Computed values

| formula | space group | system | functional | remark | result | expt. |
|---|---|---|---|---|---|---|
| SnPdAuIn | P3m1 | - | SevenNet-l3i5 (machine-learned potential) | - | compression modulus 81 GPa | - |
| PdAg₂Au | P6̄m2 | at the lattice parameters of AuAg₂In | DFT-PBEsol | - | average nearest-neighbor distance 2.869 Å; average Pd-site bond length (12 nearest neighbors) 2.931 Å | - |
| wurtzite GaN | P63mc | - | AM05 | - | average volume per atom 11.5 Å³ per atom | volume = 11.52 Å³/atom (diffraction) |
| TiTaAl2 | I4/mmm | - | PET-OMAD-S (machine-learned potential) | - | heat of formation -0.34 eV atom⁻¹ | - |
| hcp Sc | P63/mmc | - | DFT-PBEsol | - | electronic density of states near the Fermi level (within about 0.2 eV) 1.937 states/eV per atom; average v_F 2.357 10⁵ m/s; Hill shear modulus 34.45 GPa; VRH Young's modulus 86.10 GPa; elastic stiffness constant C11 106.7 GPa; elastic stiffness constant C12 38.97 GPa | shear modulus = 29.7 GPa (α), Young's modulus = 74.4 GPa (hexagonal), C11 = 98.6 GPa (single crystal, 300 K), C12 = 44.8 GPa (single crystal, 300 K) |
| YScN2 | P4/mmm | - | DFT-PBEsol | - | Hill shear modulus 140.9 GPa; VRH Young's modulus 337.6 GPa; highest Γ-point phonon frequency of the simulation cell 524.9 1/cm; Voigt-Reuss-Hill Poisson ratio ν_VRH 0.198; longitudinal sound velocity v_l (polycrystalline) 8.455 km/s; transverse elastic wave velocity in the polycrystal 5.189 km/s | - |
| cubic cesium cadmium trichloride | - | - | DFT-r2SCAN | - | average volume per atom 29.1 Å³ per atom | volume = 28.12 Å³/atom (diffraction) |
| AlInScN₃ | P3m1 | - | PW91 | - | harmonic mean of the directional hole effective masses 0.717 m0 | - |
| SnAuLi₂ | F4̄3m | 8 GPa | DFT-PBEsol | - | electronic density of states near the Fermi level (within about 0.2 eV) 0.228 states/eV per atom; average v_F 11.21 10⁵ m/s; Hill shear modulus 33.31 GPa; VRH Young's modulus 90.29 GPa; elastic stiffness constant C11 120.1 GPa; elastic stiffness constant C12 95.93 GPa | - |
| Rh₂MgO₄ | Fd3̄m | at the lattice parameters of MgAl₂O₄ | GLLB-SC | doubtful | harmonic mean of the directional hole effective masses 4.398 m0 | - |
| rock-salt ScAs | Fm-3m | - | DFT-PBE | - | electronic density of states near the Fermi level (within about 0.2 eV) 0.134 states/eV per atom | - |
| Cr₃V | Fm3̄m | - | SCAN | doubtful | mixing energy relative to V and Cr in the Im3̄m structure -61.26 meV per atom | - |
| bct indium metal | - | 0.5 GPa | DFT-r2SCAN | - | basal-plane resistivity due to electron-phonon scattering at 300 K 9.371 micro-ohm cm; phonon contribution to the c-axis resistivity at 300 K 9.888 micro-ohm cm; electron-phonon coupling strength λ 1.158; 300 K electron mean free path 7.808 nm | In (I4/mmm) at ambient pressure: resistivity = 8.33 μΩ cm (in the basal plane, 298 K); In (fct, I4/mmm) at ambient pressure: electron–phonon coupling constant = 0.834 (tunnelling spectroscopy); In (tetragonal, I4/mmm) at ambient pressure: resistivity = 8 μΩ cm (single crystal, along c, 298 K) |
| WHfC2 | P-6m2 | - | DFT-PBEsol | - | heat of formation -0.30 eV atom⁻¹ | - |
| ZnMgO₂ | P4/mmm | ε_biax = +2.4% in the (001) plane, all other strains zero | HSE06@PBE | - | calculated band gap 3.13 eV | Mg0.5Zn0.5O (alloy): band gap = 4.5 eV (film, metastable solid solution) |
| HfZrC₂ | P6̄m2 | - | DFT-PBEsol | - | electronic density of states near the Fermi level (within about 0.2 eV) 0.144 states/eV per atom; ħω_p (directional average) 4.056 eV; ħω_p,ab 3.551 eV; c-axis unscreened plasma energy 4.911 eV; orientationally averaged ρλ figure of merit 23.11 10⁻¹⁶ Ω m²; product of resistivity and electron mean free path in the ab plane 28.20 10⁻¹⁶ Ω m² | - |
| wurtzite GeC | P63mc | at 3 GPa | DFT-HSE06 | - | calculated minimum direct band gap 4.082 eV | - |
| delta-titanium(II) hydride | Fm3̄m | - | rSCAN | - | electronic density of states near the Fermi level (within about 0.2 eV) 0.555 states/eV per atom; average v_F 1.970 10⁵ m/s | - |
| HfSiC₂ | P3m1 | +3% [11̄00] uniaxial strain | DFT-PBE | - | average electron effective mass 0.34 m0 | - |
| digold sulfide | Pn3̄m | 1 GPa | DFT-r2SCAN | - | lattice parameter a 5.255 Å; theoretical density 9.751 g/cm3; average nearest-neighbor distance 2.275 Å; distance from sulfur to the closest atom in its first coordination shell 2.275 Å; longest S–X distance (X = first-shell neighbor) 2.275 Å; volume strain ε_V -1.209 % | Au2S (Pn-3m) at ambient pressure: a = 5.021 Å (diffraction); Au2S (cubic, Pn-3m) at ambient pressure: density = 11 g/cm³ (298 K) |
| CuKP | P6₃/mmc | - | PET-OMAD-S (machine-learned potential) | - | average volume per atom 22.0 Å³ per atom | - |
| YKSe₂ | R3̄m | at the lattice parameters of KYS₂ | DFT-PBEsol | - | average electron effective mass 0.42 m0 | - |
| AuAg2In | P-3m1 | - | DFT-PBEsol | - | elastic stiffness constant C13 87.74 GPa; elastic stiffness constant C33 163.7 GPa; elastic stiffness constant C44 30.47 GPa; ħω_p (directional average) 8.005 eV; ħω_p,ab 8.300 eV; c-axis unscreened plasma energy 7.380 eV | - |
| TiSiC2 | P-4m2 | -2% biaxial strain in the (110) plane | BLYP | - | average electron effective mass 0.53 m0 | - |